TiSi, (010) film, about 8 Å thick, with Mo for the outermost Ti by PBE -> magnetic moment per atom 0.0 μ_B/atom
(11-20) RhCo surface (R-3m), d_slab = 3.9 Å by PBEsol -> magnetic moment per atom 1.3 μ_B/atom
cubic perovskite BaRuO3 by HSE06 (remark: doubtful) -> magnetic moment per atom 0.4 μ_B/atom; vs lab value: saturation moment per atom 0.16 μB (3C cubic perovskite)
Ni3Ga (Pm-3m) by WC -> magnetic moment per atom 0.2 μ_B/atom; vs lab value: Ni3Ga (Pm-3m): saturation moment per atom 0.029 μB (doped with 0.1 at.% Fe; printed per Fe atom, magnetization)
SbVTe2Se2, sheet by HSE06 -> magnetic moment per atom 0.2 μ_B/atom
(001) NiCu surface (P4/nmm), d_slab = 14.1 Å by PBEsol -> magnetic moment per atom 0.2 μ_B/atom
(11-20) CoCu surface (P-6m2), d_slab = 4.9 Å by PBEsol -> magnetic moment per atom 0.9 μ_B/atom
Sb2MnFeO6 (R3) by PBEsol (remark: not the ground state) -> magnetic moment per atom 0.7 μ_B/atom